DFT results

According to PET-OMAD-S (machine-learned potential), the Sr-Pd compound SrPd$_5$ (space group P6/mmm) has an E$_{form}$ of -0.34 eV/atom.
According to rev-vdW-DF2, CrPCl (space group P-6m2) (at 2 GPa) has a magnetic moment per atom of 0.78 Bohr magnetons per atom.
At the GFN1-xTB (tight binding) level, ordered AlP$_{0.5}$As$_{0.5}$ (space group P3m1) (-0.75% biaxial strain parallel to (0001)) shows an E(ε) − E(0) of 1.114 meV/atom and a half-trace of the in-plane stress tensor (compression negative) of -1.125 GPa.
At the GGA-PBEsol level, the lead zirconium titanium oxide Pb$_2$ZrTiO$_6$ (space group P4mm) (-2% biaxial strain parallel to (100)) (remark: without LO-TO splitting) shows a highest-frequency Γ mode without LO–TO splitting of 785 1/cm.
According to PET-OMAD-S (machine-learned potential), the zirconium tantalum carbide ZrTa$_4$C$_5$ (space group R$\bar{3}$m) (-3% biaxial strain parallel to (0001)) has an average volume per atom of 10.9 Å3/atom.
At the GGA-PBEsol level, the indium gallium aluminum oxide InGa$_2$AlO$_6$ (space group R3) shows a Hill shear modulus of 89.57 GPa, an isotropic Young's modulus in the Voigt–Reuss–Hill (VRH) scheme of 234.5 GPa, a C$_{11}$ of 363.0 GPa, a C$_{12}$ of 167.0 GPa and a C$_{13}$ of 120.6 GPa.
At the GGA-PBE level, a two-dimensional crystal of Al$_6$Te$_3$SeS$_2$ (remark: doubtful) shows an ionization potential of 5.43 eV.
At the SevenNet-l3i5 (machine-learned potential) level, L12 Cu3Pd (space group Pm-3m) shows a Hill shear modulus of 51.45 GPa, an isotropic Young's modulus in the Voigt–Reuss–Hill (VRH) scheme of 138.7 GPa, a C$_{11}$ of 186.8 GPa, a C$_{12}$ of 133.9 GPa, a C$_{44}$ of 80.08 GPa and an isotropic Poisson ratio (VRH) of 0.347.
At the GGA-PBE level, the lead hafnium titanium oxide Pb$_2$HfTiO$_6$ (space group I4/m) (remark: without LO-TO splitting) shows a highest-frequency Γ mode without LO–TO splitting of 775 1/cm.
At the GGA-PBEsol level, GaCuC$_2$O$_6$ (space group R$\bar{3}$) shows a wavenumber of the lowest-lying optical phonon at the Brillouin zone centre (negative if imaginary) of 93.71 1/cm.
According to PET-OMAD-S (machine-learned potential), SnNb3C2Ge2 (space group P3m1) has an average volume per atom of 17.4 Å3/atom.
According to PBE+SOC, TiNbC2 (space group P4/mmm) has an average DOS within approximately ±0.2 eV of the Fermi level of 0.322 states/eV per atom and an average band velocity magnitude at E$_F$ of 6.405 10⁵ m/s.
At the GGA-PBE level, w-BN shows an E$_{form}$ of -1.45 eV/atom. As measured, it has a formation enthalpy of -262 kJ/mol (w-BN (wurtzitic), 298 K, derived from measured w-BN to h-BN transformation enthalpy, differential scanning calorimetry).
According to PET-MAD-S 1.6 (machine-learned potential), cubic SrZrO3 (space group Pm-3m) has a longitudinal wave speed c$_L$ in a polycrystal of 7.313 km/s, a speed of sound (shear waves, polycrystal) of 4.209 km/s and a Debye temperature from elastic wave velocities of 574.3 K.
According to CHGNet 0.3.0+D3(BJ) (machine-learned potential), cinnabar-type CdTe (space group P3221) (remark: doubtful: it relaxed to a cell whose proportions differ from the given one's by over 8%) has an average volume per atom of 30.9 Å3/atom. In the lab, CdTe (F-43m) shows a volume of 34.01 Å³/atom (diffraction).
At the PBE+D3(BJ) level, an atomically thin sheet of Sb₂SSeTe (+1.5% biaxial strain in its plane) (remark: doubtful) shows a calculated lowest direct band-gap energy E$_{dir}$ of 1.113 eV.
According to GGA-PBEsol, FeNiB2 (space group Pmc21) (+0.75% biaxial strain in the (001) plane) has an E(ε) − E(0) of 1.292 meV/atom and a half-trace of the in-plane stress tensor (compression negative) of 3.783 GPa.
At the GGA-PBE level, In2GaAlO6 (space group Cm) (+0.8% uniaxial strain along [010]) shows a lattice constant a of 12.57 angstrom, a lattice parameter b of 3.264 angstrom, a unit-cell edge length c of 6.030 angstrom, a density ρ of 5.729 g/cc, an average nearest-neighbor distance of 1.931 angstrom and a shortest O–neighbor distance in the first coordination shell of 1.803 angstrom.
According to DFT-LDA, the Ag-Cu-Al compound AgCu$_2$Al (space group F$\bar{4}$3m) (cell parameters taken from AgCu$_2$Sn) has a calculated E$_g$ of 0.00 eV.
According to GGA-PBEsol, ordered AlAs$_{0.5}$Sb$_{0.5}$ (space group R3m) has a harmonic average of the effective mass of holes over crystal directions of 0.168 m_e.
At the DFT-LDA level, olivine FeLiAsO$_4$ (space group Pnma) shows a largest single-site spin moment (m$_{max}$) of 3.595 Bohr magnetons.
According to GGA-PBEsol, the scandium indium gallium oxide ScInGa$_2$O$_6$ (space group R3) ([1$\bar{1}$00] axis strained uniaxially by -1.2%) has an average volume per atom of 10.9 Å3/atom.
At the SevenNet-0 (machine-learned potential) level, LaSiGeTaO$_8$ (space group I$\bar{4}$m2) shows an E$_{form}$ of -2.57 eV/atom.
According to PBE+U, the rubidium iron vanadium oxide RbFeV$_2$O$_7$ (space group P2/c) has an average volume per atom of 13.4 Å3/atom.
At the GGA-PBEsol level, FeAsS (space group P21/c) (-1.5% biaxial strain in the (001) plane) shows a largest As–ligand distance in the first coordination shell of 2.375 angstrom and a lattice strain perpendicular to the (001) planes of 0.595 %.
At the DFT-LDA level, beta-Si$_3$N$_4$ (at 5 gigapascals) shows an average volume per atom of 10.0 Å3/atom. Experimentally, Si3N4 (P63/m) at ambient pressure has a volume of 10.39 Å³/atom (200 K, diffraction).
According to GGA-PBEsol, TiCoCuNi (space group P4mm) has an average volume per atom of 11.8 Å3/atom.
According to GGA-PBEsol, Ti5Al2C3 (space group R-3m) (+0.5% biaxial strain in the (10-10) plane) has an average DOS within approximately ±0.2 eV of the Fermi level of 0.334 states/eV per atom, an E(ε) − E(0) of 0.710 meV/atom and a half-trace of the in-plane stress tensor (compression negative) of 1.767 GPa.
At the r2SCAN+D3(BJ) level, SiSe$_2$ (space group P$\bar{3}$m1) shows an average volume per atom of 21.4 Å3/atom. Measurements on SiSe2 (Ibam) find a volume of 28.28 Å³/atom (diffraction).
At the HSE06@PBE level, AlTaO4 (space group C2/m) shows a calculated lowest direct band-gap energy E$_{dir}$ of 6.233 eV.
At the r²SCAN level, the tungsten iron boride WFe$_2$B$_3$ (space group Amm2) shows a magnetic moment per atom of 0.70 Bohr magnetons per atom.
At the HSE06@PBE level, the gallium sulfide GaS (space group R$\bar{3}$m) shows a calculated lowest direct band-gap energy E$_{dir}$ of 2.350 eV. Measurements on GaS (3-layer polytype, R-3m) find a band gap of 2.55 eV (film, room-temperature photoluminescence).